First-principles data

Formula	Symmetry	Case	Functional	Calculated E_g [eV]	experiment
NiCu5Al4	P3m1, #156	-	PBEsol	0.0	-
Mo4S6TeSe	P1, #1	-	TM	0.8	-
YCo3B2	P6/mmm, #191	-	OFR2	0.0	band gap 0 eV (a metal, no gap)
InGa3AlSb5	Cm, #8	-	LDA	0.0	-
FePd5Sb	P4/mmm, #123	-	mBEEF	0.0	-
C20H14N4	P-1, #2	at 6 gigapascals	HSE06+D3	2.4	-
Ba3SrNb2O9	P-3m1	+2.4% uniaxial strain along [11-20]	vdW-DF2	2.9	-
NaBiTi2O6	C2/m, #12	-	LAK	3.3	Bi0.5Na0.5TiO3 (rhombohedral perovskite, R3c): band gap 3.3 eV
Ta3MnFe2	P4/mmm, #123	-	r2SCAN	0.0	-
Zr8C4O	P-4m2	-	TM	0.0	-
Ga4AlAs2Sb3	Imm2, #44	biaxially strained by +2% in the (100) plane, cell otherwise fixed	HSE06	0.5	-
CdGa4Se7	C2/c, #15	-	B3PW91	1.3	-
HfNbSe2Te2	C2/m, #12	under biaxial strain of -0.5% in the (100) plane	HSE06	0.0	-
α-SnSe	Pnma, #62	under +2.4% shear between [100] and [010]	HSE06	1.1	unstrained SnSe (orthorhombic, Pnma): band gap 0.9 eV
α-B2O3	P3121	+1.5% uniaxial strain along [0001]	HSE06@PBE	8.5	unstrained B2O3 (α, hexagonal, P3121): band gap 9.0 eV
Cs2MgCdAg2S4	C222, #21	-	HSEsol	3.2	-